1. In₂O₃ (space group No. 12), ε_[001] = +0.5%, uniaxial: PBEsol longest In bond length in the first coordination shell 2.313 angstrom, mean transverse normal strain -0.187 %
2. zinc blende FeN (space group No. 216): PBEsol (remark: without LO-TO splitting) highest phonon wavenumber at q = 0 (without LO–TO splitting) 661 cm⁻¹
3. Al₃BSb₂As₂ (space group No. 25): PBE mean atomic volume 24 Å^3/atom
4. Ga₃Fe (space group No. 136), +2.4% (001) biaxial strain, out-of-plane dimension fixed: PBE0 calculated E_gap 1.6 eV
5. TiNbN₂ (space group No. 123): revTPSS calculated E_gap 0.0 eV
6. ordered Zr₀.₅Ti₄.₅Ge₃ (space group No. 38): PBE mean atomic volume 17 Å^3/atom
7. HgPbCs₂Br₆ (space group No. 123), pressure: 1.5 GPa: PBE mean atomic volume 38 Å^3/atom
8. Hf3SnO8 (space group P-43m), at 10 GPa: SevenNet-l3i5 (machine-learned potential) mean atomic volume 11 Å^3/atom
9. SnCs₄PI₃ (space group No. 187), ε_[0001] = +1%, uniaxial: PBE+D3 uniaxial stress (tension positive) 0.434 GPa
10. Al₂GaInN₄ (space group No. 1): PBEsol+D3(BJ) (remark: doubtful: it includes the strain energy of another functional's geometry) relative energy vs. I-4 ordering 4.545 meV/atom
11. ordered ZnS₀.₅Se₀.₅ (space group No. 156), (0001) plane strained biaxially by -4.5%: PBE (remark: doubtful) mean electronic dielectric constant ε_∞ 6.568
12. ScN (space group No. 186), at the lattice parameters of InN: SevenNet-l3i5 (machine-learned potential) lowest q = 0 optical phonon frequency ν_opt (minus sign if imaginary) 152.5 cm⁻¹
13. Hf₂NSe (space group No. 25): PBE ρ_calc 11.68 g/cm³, average distance from each atom to its closest neighbor 2.451 angstrom, a 3.186 angstrom, lattice constant b 3.306 angstrom, unit-cell parameter c 6.077 angstrom, mean distance between the selenium site and the 6 closest atoms 2.703 angstrom
14. HfPdPb (space group Cmcm), at 10 GPa: PBE mean atomic volume 19 Å^3/atom
15. Sb2SeTe2 (space group R3m): PET-OMAD-S+D3(BJ) (machine-learned potential) Voigt–Reuss–Hill shear modulus 25.00 GPa, VRH-averaged elastic modulus E 64.39 GPa, elastic stiffness c11 84.71 GPa, elastic stiffness c12 28.12 GPa, elastic stiffness c13 42.69 GPa, elastic stiffness c33 60.24 GPa
16. PdCo₂Fe (space group No. 123): EAM (force field) (remark: without LO-TO splitting) highest phonon wavenumber at q = 0 (without LO–TO splitting) 268 cm⁻¹
17. PbFCl-type SrFCl, (001) plane strained biaxially by +2.4%: PBE (remark: doubtful) directionally averaged hole effective mass (harmonic mean) 1.655 m_0
18. VHf₂C₃ (space group No. 11): rSCAN average DOS within approximately ±0.4 eV of the Fermi level 0.311 states/eV per atom
19. PbLi₂Si (space group No. 194), pressure: 2 GPa: PW91 (remark: doubtful) average DOS within approximately ±0.2 eV of the Fermi level 0.327 states/eV per atom
20. P-AuBr, ε_[100] = -4.5%, uniaxial: PBE+D4 lowest q = 0 optical phonon frequency ν_opt (minus sign if imaginary) 19.53 cm⁻¹
21. Ruddlesden-Popper Zr₂Ba₃S₇ (space group No. 139), (001) plane strained biaxially by -1.6%: HSEsol calculated E_gap 1.2 eV; vs experiment: unstrained Zr2Ba3S7 (P42/mnm): band gap = 1.28 eV (single crystal, 295 K, photoluminescence peak)
22. 4H-SiC: PBEsol formation energy per atom -0.3 eV/atom; vs experiment: formation enthalpy = -66.6 kJ/mol, or -0.345 eV/atom (4H)
23. MgCd2SeTe2 (space group P3m1), -2.4% uniaxial strain along [1-100]: GW (G₀W₀@PBE) calculated lowest direct bandgap 1.530 eV
24. HfO₂ (space group No. 61), (001) plane strained biaxially by +0.8%: PBE calculated E_gap 4.0 eV; vs experiment: unstrained HfO2 (monoclinic, P21/c): band gap = 5.54 eV (single crystal, optical measurement quoted from earlier work)
25. GeV₃C₃Sn (space group No. 25): PBEsol a 3.315 angstrom, lattice constant b 6.759 angstrom, unit-cell parameter c 5.098 angstrom, ρ_calc 5.527 g/cm³, average distance from each atom to its closest neighbor 2.018 angstrom, minimum first-shell distance around C 1.915 angstrom
26. TbO₂ (space group No. 225), at the lattice parameters of PrO₂: PBE highest spin magnetic moment among all atomic sites 6.022 μB
27. LaSmSb₂Te₂ (space group No. 99), (100) plane strained biaxially by -0.75%: PBEsol mean atomic volume 29 Å^3/atom
28. Ga₈P₅As₂Sb (space group No. 160): PW91 formation energy per atom -0.3 eV/atom
29. SnGeSi4 (space group P3m1): PBE calculated E_gap 0.2 eV
30. TiZrSr₂O₆ (space group No. 25): PBEsol calculated lowest direct bandgap 2.863 eV
31. CSi3O8 (space group C2): MACE-MPA-0+D3(BJ) (machine-learned potential) bulk elastic modulus 37 GPa
32. B₂NP (space group No. 160): MACE-MPA-0 (machine-learned potential) bulk elastic modulus 218 GPa